{"compound": "MgLu", "space_group": "Pm-3m", "method": "LDA", "remark": "without LO-TO splitting", "highest-frequency Γ mode without LO–TO splitting [cm-1]": 234}
{"compound": "Al2NP", "space_group": "R3m", "method": "LDA", "remark": "without LO-TO splitting", "highest-frequency Γ mode without LO–TO splitting [cm-1]": 649}
{"compound": "MgZn2O3", "space_group": "I-4m2", "system": "+1.2% biaxial strain in the (001) plane", "method": "PBEsol", "remark": "without LO-TO splitting", "highest-frequency Γ mode without LO–TO splitting [cm-1]": 564}
{"compound": "HfZrC2", "space_group": "R-3m", "method": "PET-MAD-S 1.6 (machine-learned potential)", "remark": "without LO-TO splitting", "highest-frequency Γ mode without LO–TO splitting [cm-1]": 667}
{"compound": "Sb2GaAs3", "space_group": "I-4m2", "method": "MACE-MPA-0 (machine-learned potential)", "remark": "without LO-TO splitting", "highest-frequency Γ mode without LO–TO splitting [cm-1]": 207}
{"compound": "AlB2-type YB2", "space_group": "P6/mmm", "system": "+2.4% biaxial strain in the (0001) plane", "method": "r2SCAN", "remark": "without LO-TO splitting", "highest-frequency Γ mode without LO–TO splitting [cm-1]": 602}
{"compound": "InGa2As3", "space_group": "P3m1", "system": "-0.8% biaxial strain in the (10-10) plane", "method": "GFN1-xTB (tight binding)", "remark": "without LO-TO splitting", "highest-frequency Γ mode without LO–TO splitting [cm-1]": 251}
{"compound": "rhombohedral Bi2Se3", "system": "+3% biaxial strain in the (0001) plane", "method": "PBE+D3(BJ)", "remark": "without LO-TO splitting", "highest-frequency Γ mode without LO–TO splitting [cm-1]": 168, "measured": "unstrained Bi2Se3 (R-3m): highest zone-centre phonon 173 cm⁻¹ (Raman)"}
{"compound": "CdSnO3", "space_group": "R32", "method": "MACE-MPA-0 (machine-learned potential)", "remark": "without LO-TO splitting", "highest-frequency Γ mode without LO–TO splitting [cm-1]": 600}
{"compound": "ordered In0.5Ga0.5Sb", "space_group": "P3m1", "method": "PBEsol+D3", "remark": "without LO-TO splitting", "highest-frequency Γ mode without LO–TO splitting [cm-1]": 213}
{"compound": "TaTiSi2", "space_group": "Cmmm", "method": "r2SCAN", "remark": "without LO-TO splitting", "highest-frequency Γ mode without LO–TO splitting [cm-1]": 382}
{"compound": "Al3AgSn", "space_group": "Cm", "method": "PBE", "remark": "without LO-TO splitting", "highest-frequency Γ mode without LO–TO splitting [cm-1]": 316}
{"compound": "SbGaAs2", "space_group": "R3m", "method": "PBEsol", "remark": "without LO-TO splitting", "highest-frequency Γ mode without LO–TO splitting [cm-1]": 269}
{"compound": "AlN", "space_group": "P63/mmc", "method": "PET-MAD-S 1.6 (machine-learned potential)", "remark": "without LO-TO splitting", "highest-frequency Γ mode without LO–TO splitting [cm-1]": 780, "measured": "AlN (F-43m): highest zone-centre phonon 646 cm⁻¹ (film, infrared spectroscopic ellipsometry)"}
{"compound": "Hf2Au3Al3", "space_group": "Amm2", "method": "SevenNet-0 (machine-learned potential)", "remark": "without LO-TO splitting", "highest-frequency Γ mode without LO–TO splitting [cm-1]": 281}
{"compound": "ordered W0.5Mo0.5O3", "space_group": "P4cc", "system": "-0.8% biaxial strain in the (001) plane", "method": "PBEsol", "remark": "without LO-TO splitting", "highest-frequency Γ mode without LO–TO splitting [cm-1]": 1035}
{"compound": "ordered Ba0.5Ca0.5HfO3", "space_group": "P4/mmm", "method": "SevenNet-0 (machine-learned potential)", "remark": "without LO-TO splitting", "highest-frequency Γ mode without LO–TO splitting [cm-1]": 786}
{"compound": "InGaP2", "space_group": "R3m", "system": "on the lattice of InGaAs2", "method": "CHGNet 0.3.0 (machine-learned potential)", "remark": "without LO-TO splitting", "highest-frequency Γ mode without LO–TO splitting [cm-1]": 203, "measured": "unstrained InGaP2 (alloy, F-43m): highest zone-centre phonon 372 cm⁻¹ (infrared transmission)"}
{"compound": "Ti3Ni3Al2", "space_group": "Pm", "method": "MEAM (force field)", "remark": "without LO-TO splitting", "highest-frequency Γ mode without LO–TO splitting [cm-1]": 494}
{"compound": "perovskite BaSnO3", "system": "+1% uniaxial strain along [111], other dimensions held", "method": "PBEsol", "remark": "without LO-TO splitting", "highest-frequency Γ mode without LO–TO splitting [cm-1]": 599, "measured": "BaSnO3 (cubic perovskite, Pm-3m): highest zone-centre phonon 723 cm⁻¹ (single crystal, LO3 mode, flux-grown, far-IR spectroscopy)"}
{"compound": "MoSTe", "space_group": "R3m", "system": "-1% uniaxial strain along [1-100]", "method": "PET-OMat-S+D3(BJ) (machine-learned potential)", "remark": "without LO-TO splitting", "highest-frequency Γ mode without LO–TO splitting [cm-1]": 429}
{"compound": "In3Al3N5P", "space_group": "P3m1", "method": "PET-MAD-S 1.6 (machine-learned potential)", "remark": "without LO-TO splitting", "highest-frequency Γ mode without LO–TO splitting [cm-1]": 792}
{"compound": "Ag2CuBi", "space_group": "P3m1", "method": "MACE-MPA-0 (machine-learned potential)", "remark": "without LO-TO splitting", "highest-frequency Γ mode without LO–TO splitting [cm-1]": 160}
{"compound": "ordered Sn0.5Ge0.5Se0.5Te0.5", "space_group": "R3m", "system": "+2% uniaxial strain along [0001]", "method": "MACE-MPA-0 (machine-learned potential)", "remark": "without LO-TO splitting", "highest-frequency Γ mode without LO–TO splitting [cm-1]": 172}
{"compound": "PbO", "system": "nanosheet, +0.5% uniaxial strain along a shortest lattice vector", "method": "r2SCAN", "remark": "without LO-TO splitting", "highest-frequency Γ mode without LO–TO splitting [cm-1]": 538}
{"compound": "rock-salt CsH", "space_group": "Fm-3m", "method": "PBEsol", "remark": "without LO-TO splitting", "highest-frequency Γ mode without LO–TO splitting [cm-1]": 402}
{"compound": "NbWCN", "space_group": "Pmm2", "system": "-3% biaxial strain in the (010) plane", "method": "r2SCAN", "remark": "without LO-TO splitting", "highest-frequency Γ mode without LO–TO splitting [cm-1]": 709}
{"compound": "ordered Hf0.5Zr0.5Si0.5Ge0.5O4", "space_group": "I-4m2", "method": "SevenNet-0 (machine-learned potential)", "remark": "without LO-TO splitting", "highest-frequency Γ mode without LO–TO splitting [cm-1]": 938}
{"compound": "Pb6SnTe7", "space_group": "R-3", "method": "SevenNet-0 (machine-learned potential)", "remark": "without LO-TO splitting", "highest-frequency Γ mode without LO–TO splitting [cm-1]": 98}
{"compound": "ordered In0.5Sc0.5N", "space_group": "P3m1", "method": "PBE", "remark": "without LO-TO splitting", "highest-frequency Γ mode without LO–TO splitting [cm-1]": 548}
{"compound": "B2PN", "space_group": "P-4m2", "method": "LDA", "remark": "without LO-TO splitting", "highest-frequency Γ mode without LO–TO splitting [cm-1]": 917}
{"compound": "LiRuCd2", "space_group": "Fm-3m", "method": "LDA", "remark": "without LO-TO splitting", "highest-frequency Γ mode without LO–TO splitting [cm-1]": 350}